When GeLi2MgO4 in Pmn21 is calculated with r2SCAN meta-GGA, the atomic volume is 10.7 A^3/atom.

When YAlO3 in Pnma is calculated with GGA-PBE, the crystal density is 5.21 g/cm^3, the ΔE vs. competing phases is 19 meV atom⁻¹ and the cohesive energy (E_coh) is 6.70 eV per atom. In the lab, it shows a density of 5.37 g/cm³ (perovskite, single crystal).

We ran r2SCAN meta-GGA on LiMnN in F-43m and found that its net magnetization is 0.00 Bohr magnetons per atom.

When Se2Sn in Fd-3m is calculated with GGA-PBE, the atomic volume is 28.2 A^3/atom. In the lab, Se2Sn (P-3m1) shows a volume of 25.64 Å³/atom (diffraction).

We ran DD-r2SCANH with spin-orbit coupling on zincblende SeZn in F-43m and found that its offset of the lowest direct gap above the band gap computed with DD-r²SCANH is 0.00 eV.

We ran r2SCAN+rVV10 with independent particles and HSE06's gap, where absorption reaches 1 per μm on LiAlS2 in Pmc21 (gap: HSE06, wavelength: 589, thickness: 500) (remark: by direct transitions alone, 0.45 eV above the indirect gap) and found that its optical absorption edge taken at α = 1 μm⁻¹ is 4.88 eV.

When CsInO6Pb2 in C2/m is calculated with r2SCAN+rVV10, the modulus of rigidity is 21 GPa and the Young's modulus is 56 GPa.

We ran r2SCAN+U on Cr5O16V3 in P1 and found that its crystal density is 4.74 g/cm^3, its ΔE vs. competing phases is 39 meV atom⁻¹ and its N(EF) is 0.16 per eV per atom.

When Al4Cu3Ir in Im-3m is calculated with r2SCAN meta-GGA, the formation energy is -0.43 eV per atom.

When C3N2Ta3Ti2 in R3m is calculated with r2SCAN meta-GGA, the formation energy is -1.13 eV per atom.

When CuP2Sm in I4/mmm is calculated with GGA-PBE, the modulus of rigidity is 65 GPa and the Young's modulus is 161 GPa.

When F8KLiU in I-4 is calculated with r2SCAN+U, the net magnetization is 0.00 Bohr magnetons per atom.

When FeZn in P4/mmm is calculated with r2SCAN meta-GGA, the highest magnetic moment on any atom is 2.73 μ_B, the magnetic polarization J is 1.17 T, the magnitude of the spin polarization at the Fermi level is 38 % and the energy by which FM order is favored over the best competing order is 48.9 meV per magnetic atom.

When Li4PdN2 in Immm is calculated with r2SCAN meta-GGA, the net magnetization is 0.00 Bohr magnetons per atom.

We ran r2SCAN meta-GGA on S3SeTb2 in Cc and found that its crystal density is 6.44 g/cm^3.

We ran r2SCAN meta-GGA on B2ReTa in Amm2 and found that its crystal density is 15.33 g/cm^3, its ΔE vs. competing phases is 146 meV atom⁻¹, its cohesive energy (E_coh) is 7.48 eV per atom and its N(EF) is 0.39 per eV per atom.